Simulation summary

Task: estimate the PBE+D3(BJ) result for an atomically thin sheet of SnMoS4 [C2/m] (2 layers).
Answer: workfunction 5.9 eV

Q: What does PBEsol give for the (100) surface of Ir3Ni2 [C2/m] (11.3 Å film)?
A: The workfunction is 5.5 eV.

Task: estimate the PBE result for the (010) surface of W5Mo [Cmmm] (9.0 Å film).
Answer: workfunction 4.8 eV

Task: estimate the revPBE+D3(BJ) result for a (111) slab of Au [Fm-3m] (21.2 Å film).
Answer: workfunction 5.1 eV
In experiments on it, the work function is 5.18 eV ((111) face, Kelvin probe force spectroscopy).

Task: estimate the PBE result for a (110) slab of full-Heusler VMn2Al (8.1 Å film) (remark: doubtful).
Answer: workfunction 4.5 eV

Task: estimate the PBE result for a (100) slab of CeNi2SiGe [I4mm] (4.1 Å film).
Answer: workfunction 3.8 eV

Q: What does PBEsol give for Br_{Se} (6-fold site) in a sheet of Bi2Sb2As2Se2Te7 (1 in 4)?
A: The workfunction is 4.3 eV.

Task: estimate the PBE result for a (11-20) slab of Y3C2I [P-3m1] (3.7 Å film).
Answer: workfunction 2.2 eV

Q: What does LDA give for the (111) surface of Ba [Fm-3m] (14.3 Å film)?
A: The workfunction is 2.6 eV.
As measured, Ba (Im-3m) has a work function of 2.48 eV (polycrystal, photoelectric).

Task: estimate the PBEsol result for the (100) surface of SrSnP [P4/nmm] (8.6 Å film).
Answer: workfunction 3.4 eV

Task: estimate the r2SCAN result for a (110) slab of L10 CoNi (8.6 Å film).
Answer: workfunction 4.6 eV

Q: What does r2SCAN give for a (010) slab of PtNiGeSi (about 12 Å thick, with Ir for the outermost Pt)?
A: The workfunction is 4.8 eV.

Task: estimate the PBE+D2 result for a (111) slab of K [Im-3m] (7.6 Å film) (remark: doubtful: the k-mesh, or the interpolation on it, may be too coarse).
Answer: workfunction 2.2 eV
Experimentally, K (Im-3m) has a work function of 2.29 eV (polycrystal, photoelectric effect).

Task: estimate the PW91 result for a (110) slab of body-centered cubic Mo (20.1 Å film).
Answer: workfunction 4.6 eV
In the lab, it shows a work function of 4.95 eV ((110) face).

Q: What does PBE give for an atomically thin sheet of NbWS4 [Cm] (2 layers)?
A: The workfunction is 5.9 eV.

Q: What does PBE give for a neutral Mn vacancy in a sheet of Mn2PAsS6 (30-atom cell) (remark: doubtful)?
A: The workfunction is 5.2 eV.